At the r2SCAN level, BaAu5Ga3 in Cmcm shows a ΔHf of -0.5 eV/atom.
According to r2SCAN+rVV10, RbAuPSeS2 in C2/m has a ΔHf of -0.7 eV/atom.
According to r2SCAN, alunite (KAl3(SO4)2(OH)6) has a ΔHf of -2.0 eV/atom. When it is measured, the formation enthalpy is -5169.7 kJ/mol (298.15 K).
At the r2SCAN level, TiPd14Sn in P4/mmm shows a ΔHf of -0.3 eV/atom.
At the r2SCAN level, MgWO4 in C2/c shows a ΔHf of -2.6 eV/atom. When MgWO4 (P2/c) is measured, the formation enthalpy is -1517 kJ/mol (298 K, Kubaschewski's thermochemical tables).
At the r2SCAN level, Ca5In2Sb in I4/mcm shows a ΔHf of -0.7 eV/atom.
At the r2SCAN level, MnCo6P4 in P-6m2 shows a ΔHf of -0.5 eV/atom.
According to r2SCAN, La3Rh4Zn4 in Immm has a ΔHf of -0.6 eV/atom.
At the r2SCAN+rVV10 level, C18H8B2N4S4 in P-1 shows a ΔHf of 0.1 eV/atom.
At the r2SCAN level, VPd12Au3 in P4/mmm shows a ΔHf of -0.1 eV/atom.
At the r2SCAN level, Cs2RbPuF6 in Fm-3m shows a ΔHf of -3.4 eV/atom.
According to r2SCAN+rVV10, Cs2PaCl2F4 in C2/m has a ΔHf of -3.3 eV/atom.
According to r2SCAN+U+rVV10, K3Fe2Cl8 in P-1 has a ΔHf of -1.6 eV/atom.
According to r2SCAN+rVV10, Na2CaMgBi2 in Pmc2_1 has a ΔHf of -0.7 eV/atom.
According to r2SCAN+rVV10, Sr3Sc2HfAs6 in C2/m has a ΔHf of -1.3 eV/atom.
At the r2SCAN level, Sc3Pd4Sn in P4/mmm shows a ΔHf of -0.9 eV/atom.
At the r2SCAN level, CaYRh2Ga in Imm2 shows a ΔHf of -0.8 eV/atom.
At the r2SCAN+rVV10 level, C17H17N3Zn in C2/c shows a ΔHf of 0.0 eV/atom.
At the r2SCAN level, ZnGaCr4Se8 in F-43m shows a ΔHf of -0.8 eV/atom.
At the r2SCAN+rVV10 level, HfHSBr in R3m shows a ΔHf of -1.4 eV/atom.
At the r2SCAN+rVV10 level, CaPb2SnBr8 in P2/m shows a ΔHf of -1.3 eV/atom.
At the r2SCAN+U level, MnGa2MoO8 in Cmmm shows a ΔHf of -1.9 eV/atom.
According to r2SCAN+rVV10, Rb3Y3TiS8 in R-3m has a ΔHf of -2.0 eV/atom.
At the r2SCAN level, GdCmZr2O7 in Imma shows a ΔHf of -3.7 eV/atom.
At the r2SCAN level, Mg3HfPt2 in Pmc2_1 shows a ΔHf of -0.8 eV/atom.
According to r2SCAN, YNi4Ag in F-43m has a ΔHf of -0.2 eV/atom.
According to r2SCAN, Hf2CuGa2 in C2/m has a ΔHf of -0.5 eV/atom.
At the r2SCAN+rVV10 level, CrZr6I12 in R-3 shows a ΔHf of -1.0 eV/atom.
At the r2SCAN level, Cu6ZnSn in P-6m2 shows a ΔHf of 0.0 eV/atom.
According to r2SCAN, KSr2F6 in Immm has a ΔHf of -3.5 eV/atom.
According to r2SCAN+rVV10, Ba2Rh3Bi4 in Fmmm has a ΔHf of -0.5 eV/atom.
At the r2SCAN level, Y2HfCo9 in R-3m shows a ΔHf of -0.1 eV/atom.